Calculated properties

Within r2SCAN+D3(BJ)-ATM, Ca1 P4 (010) (No. 14) (7.7 Å film) is found to have a surface energy of 0.96 J/m2.

C6 Cd2 N6 Ru1 (No. 162) was studied in RS-DDH, where its computed widest gap near the Fermi level equals 4.971 eV and its computed gap between filled and empty levels equals 4.971 eV.

Within DFT (LDA), Cd3 Se3 Te1 Zn1 (010) (No. 8) (10.7 Å film) is found to have an ionization potential of 5.68 eV.

Within DFT-PBEsol, a neutral Mn-on-Rh antisite (next to 6 Ga and 2 Mn) in MnRh3Ga2 (P-3m1) (36-atom cell, from the pure elements) is found to have a formation energy of 1.45 eV.

When MgMoO4 (C2/m) is measured, the optical gap is 4.97 eV (the energy at which the edge's Urbach tails converge, from 100 to 500 K, by optical absorption, on a single crystal). Cr substituting for Mo in wolframite-type MgMoO4 (P2/c) (1 in 4) was studied in RS-DDH, where its computed widest gap near the Fermi level equals 3.646 eV and its computed gap between filled and empty levels equals 3.646 eV.

Neutral hydrogen in an interstitial position (H_i) in C2 N2 Nb3 Ti1 (No. 160) (32-atom cell) was studied in r2SCAN+SOC, where its density of states within about 0.4 eV of the Fermi level equals 0.296 states/eV per atom.

BaMn2Ge2 (I4/mmm) was studied in HSEsol, where its magnetic moment equals 1.55 μB/atom.

Within DFT-PBEsol, Cu2 La1 Ni1 (001) (No. 2) (18.0 Å film) is found to have a work function of 4.24 eV.

Cu3 Ir1 (11-20) (No. 166) (7.8 Å film) was studied in r2SCAN+SOC, where its computed band gap equals 0.00 eV.

Be1 Hf1 Si1 (11-20) (No. 194) (5.5 Å film) was studied in GAM, where its surface energy equals 2.98 J/m2.

Within DFT-HSE06, Sb1 Sc2 Se1 (100) (No. 62) (6.8 Å film) (remark: doubtful: it includes the strain energy of another functional's geometry) is found to have a surface energy of 1.21 J/m2.

Within DFT-r2SCAN, P substituting for S (3-fold site) in a sheet of Pd3V2S8 (3.12% P) (remark: doubtful) is found to have an electron affinity of 5.64 eV.

Within DFT-r2SCAN, neutral lithium in an interstitial position (Li_i) in Cs2 F6 Fe1 Rb1 (No. 225) (30-atom cell) is found to have a largest shift of a host atom of 0.992 Å.

Within TASK, Cd1 Mg1 S3 Se1 Zn2 (No. 6) (remark: doubtful) is found to have a hole mass (harmonic mean over directions) of 0.662 m_e.

Cr1 N3 Zr2 (010) (No. 71) (6.7 Å film) was studied in HISS, where its magnetic moment equals 0.53 μB/atom.

Neutral antisite platinum on the bromine sublattice (Pt_Br) in Br2 Cl2 Cs2 Pt1 (No. 25) (28-atom cell) was studied in r2SCAN+D3(BJ)-ATM, where its net spin moment of the cell equals 1 μB and its largest spin moment on one atom equals 0.615 μB.

The (100) surface of HfCuGe2 (P4/nmm) (9.4 Å film) was studied in r2SCAN+SOC (remark: doubtful: it includes the strain energy of another functional's geometry), where its surface energy equals 1.81 J/m2.

Ir11 Pd1 Ta4 (No. 38) (close pair) was studied in HSE12s (remark: doubtful: it includes the strain energy of another functional's geometry), where its interaction energy of the pair (negative for attraction) equals -0.069 eV.

Germanium replacing silicon (Ge_Si) in tetragonal silicon disulfide (No. 122) (1 in 16) was studied in DFT-HSE06, where its computed widest gap near the Fermi level equals 4.121 eV and its computed gap between filled and empty levels equals 4.121 eV.

Nickel replacing copper (Ni_Cu) in Al4 Cu1 Rh3 (No. 47) (1 in 4) was studied in DFT-HSE06, where its substitution energy equals -0.82 eV.

Au1 In2 Pd8 (No. 12) was studied in DFT-r2SCAN, where its shortest distance between two atoms equals 2.697 Å.

Al1 Mo2 Ti1 (No. 216) was studied in vdW-DF-cx, where its computed band gap equals 0.00 eV.

Ge1 S4 Sc6 Sn1 (No. 12) was studied in WC, where its density of states within about 0.4 eV of the Fermi level equals 0.553 states/eV per atom.

Within MS0, Cl1 I2 Rh1 (No. 12) is found to have a hole mass (harmonic mean over directions) of 1.490 m_e.

In2 N1 Sc6 (No. 225) was studied in DFT-PBEsol (remark: without LO-TO splitting), where its highest zone-center phonon equals 483 cm-1.

A (111) film of IrRh3 (about 11 Å thick) was studied in DFT-PBEsol, where its lattice constant a equals 5.362 Å, its mean distance to the nearest neighbour equals 2.649 Å and its height between the outermost atoms equals 8.685 Å.

Ag3 F1 S1 Se2 Te1 (No. 8) was studied in DFT (LDA) (remark: doubtful: it includes the strain energy of another functional's geometry), where its formation energy equals -0.21 eV/atom.

Ag2 Au4 Ca1 (101) (No. 139) (12.8 Å film) was studied in DFT-PBEsol, where its work function equals 4.71 eV.

Within SOGGA11, a neutral oxygen vacancy (V_O) in Cu3 In1 O2 (No. 49) (24-atom cell) is found to have a density of states within about 0.4 eV of the Fermi level of 0.240 states/eV per atom.

Within DFT-r2SCAN, selenium replacing phosphorus (Se_P) in Ba1 O8 P2 Sc1 (No. 164) (1 in 6) is found to have a density of states within about 0.4 eV of the Fermi level of 0.582 states/eV per atom.

Within DFT-r2SCAN, a neutral native aluminum interstitial (Al_i) in Al1 As3 In7 Sb5 (No. 156) (48-atom cell, from the pure elements) (remark: doubtful) is found to have a formation energy of 1.99 eV.

Selenium replacing sulfur (Se_S) (site 3 of 4) in Mg1 Mo3 S4 (No. 2) (1 in 16) was studied in r2SCAN0+SOC, where its computed widest gap near the Fermi level equals 2.840 eV and its computed gap between filled and empty levels equals 2.840 eV.